{"formula": "GaAl2Sb2As", "sg": "P3m1", "case": "neutral As-on-Al antisite defect (As_Al) (next to 1 As and 3 Sb), 24-atom cell", "xc": "LDA", "calculated gap between filled and empty levels [eV]": 0.000}
{"formula": "La3Sn (111) surface", "sg": "Pm-3m", "case": "11.7 Å film", "xc": "PBE", "work function [eV]": 3.05}
{"formula": "Li2TaNbO6", "sg": "R3", "case": "neutral Li-site vacancy (V_Li) (site 1 of 2), 40-atom cell, from the pure elements", "xc": "PET-OMat-S (machine-learned potential)", "formation energy [eV]": 4.16}
{"formula": "Li3PSeS3", "sg": "Cm", "case": "Br-for-Se substitution (Br_Se), 1 in 8", "xc": "r2SCAN", "net spin moment of the cell [μB]": 1, "largest spin moment on one atom [μB]": 0.225}
{"formula": "W4Mo3 (110) surface", "sg": "I4/mmm", "case": "4.4 Å film", "xc": "PET-OMAD-S (machine-learned potential)", "surface energy [J/m²]": 3.15}
{"formula": "HfSnMoS6", "case": "2D sheet", "xc": "AM05", "electron affinity [eV]": 5.39}
{"formula": "alpha-Cr (111) surface", "case": "5.7 Å film", "xc": "PBEsol", "remark": "doubtful", "surface energy [J/m²]": 3.99, "experiment": "Cr (bcc, Im-3m): mean surface energy = 2.2 J/m²"}
{"formula": "anti-NiAs-type NbN (10-10) surface", "case": "12.8 Å film", "xc": "PBEsol", "work function [eV]": 3.65, "experiment": "NbN (phase not stated): work function = 3.92 eV"}
{"formula": "Al6As5P", "sg": "P31m", "xc": "r²SCAN+D3(BJ)-ATM", "bulk modulus [GPa]": 80}
{"formula": "RuIrBr6", "sg": "P-31m", "case": "neutral interstitial Ir (Ir_i), 24-atom cell", "xc": "r2SCAN", "remark": "doubtful", "density of states within about 0.4 eV of the Fermi level [states/eV per atom]": 0.390}
{"formula": "VTaC2", "case": "(11-20) film, about 9 Å thick ({110} on the underlying cubic axes), with W for the outermost V", "xc": "PBE", "density of states within about 0.2 eV of the Fermi level [states/eV per atom]": 0.449}
{"formula": "tetragonal WSi2", "sg": "I4/mmm", "xc": "r2SCAN", "density of states within about 0.2 eV of the Fermi level [states/eV per atom]": 0.069}
{"formula": "C54 TiSi2", "sg": "Fddd", "xc": "PBEsol", "remark": "doubtful: it includes the strain energy of another functional's geometry", "formation energy [eV per atom]": -0.68, "experiment": "formation enthalpy = -42.9 kcal/mol, or -0.62 eV/atom (298 K)"}
{"formula": "AgZn2InSe4", "sg": "P1", "case": "Mg-for-In substitution (Mg_In), 1 in 4", "xc": "PBE", "lattice constant a [Å]": 4.118, "lattice constant b [Å]": 7.270, "lattice constant c [Å]": 7.312, "mean distance from the doped site to its 4 nearest neighbours [Å]": 2.574, "change in volume per atom [%]": -1.149}
{"formula": "LaYSc2O6 (010) surface", "sg": "Cm", "case": "5.2 Å film", "xc": "TPSS", "ionization energy [eV]": 4.26}
{"formula": "InGaNAs (11-20) surface", "sg": "P3m1", "case": "3.5 Å film", "xc": "LDA", "ionization energy [eV]": 5.33}
{"formula": "tetragonal PbTiO3", "sg": "P4mm", "case": "neutral Pb vacancy, 30-atom cell, from the pure elements", "xc": "MS2", "remark": "doubtful: it includes the strain energy of another functional's geometry", "formation energy [eV]": 4.02}
{"formula": "H2MgO2", "case": "2D sheet", "xc": "LDA", "ionization energy [eV]": 4.57}
{"formula": "Au3In2Bi (010) surface", "sg": "C2/m", "case": "8.1 Å film", "xc": "PBE", "surface energy [J/m²]": 0.26}
{"formula": "In4GaSb5", "sg": "I-4", "case": "neutral In-on-Sb antisite defect (In_Sb) (next to 4 In), 30-atom cell, from the pure elements", "xc": "PET-OMat-S (machine-learned potential)", "formation energy [eV]": 1.25}
{"formula": "In2AlGaP4", "sg": "Cm", "xc": "r2SCAN", "volume [Å³ per atom]": 22.9}
{"formula": "MgZn", "case": "slab model of the (100) surface, about 8 Å thick ({11-20} on the underlying hexagonal axes)", "xc": "PBE", "density of states within about 0.2 eV of the Fermi level [states/eV per atom]": 0.403}
{"formula": "Hf2W3Ti3Si8", "sg": "Pmm2", "xc": "PET-MAD-S 1.6 (machine-learned potential)", "remark": "doubtful: it relaxed to a cell whose proportions differ from the given one's by over 8%", "highest zone-centre vibration of the computed cell [cm⁻¹]": 416.9}
{"formula": "CdI2-type FeI2", "case": "Ag-for-Fe substitution (Ag_Fe), 11.1% Ag", "xc": "PBE", "density of states within about 0.4 eV of the Fermi level [states/eV per atom]": 0.899, "spin polarisation near the Fermi level [%]": -79.75, "net spin moment of the cell [μB]": 32.99, "largest spin moment on one atom [μB]": 3.340}
{"formula": "NaPSe2", "sg": "C2/m", "case": "neutral Se-site vacancy (V_Se) (5-fold site), 32-atom cell", "xc": "SCAN", "calculated widest gap near the Fermi level [eV]": 0.632, "calculated gap between filled and empty levels [eV]": 0.244}
{"formula": "chalcopyrite LiInSe2", "sg": "I-42d", "xc": "revTPSS", "remark": "doubtful: it includes the strain energy of another functional's geometry", "formation energy [eV per atom]": -0.89}
{"formula": "HfZrO4 (110) surface", "sg": "I4_1/a", "case": "5.4 Å film", "xc": "PBEsol", "surface energy [J/m²]": 1.77}
{"formula": "SiGeO4", "sg": "I41md", "xc": "TPSS", "formation energy [eV per atom]": -2.20}
{"formula": "CdSnPAs", "sg": "R3m", "case": "(11-20) surface, 8.5 Å film", "xc": "PET-OMat-S (machine-learned potential)", "surface energy [J/m²]": 0.34}
{"formula": "Ni4AgCuSn2", "sg": "R-3m", "xc": "PBEsol", "density of states within about 0.4 eV of the Fermi level [states/eV per atom]": 0.518}
{"formula": "wurtzite AlN", "sg": "P6_3mc", "xc": "PET-OMAD-S (machine-learned potential)", "volume [Å³ per atom]": 10.5, "experiment": "volume = 10.43 Å³/atom (diffraction)"}
{"formula": "Cu6GaSn", "sg": "P-6m2", "case": "neutral H interstitial (H_i), 24-atom cell, from the pure elements", "xc": "vdW-DF-cx", "remark": "doubtful: it includes the strain energy of another functional's geometry", "formation energy [eV]": 0.45}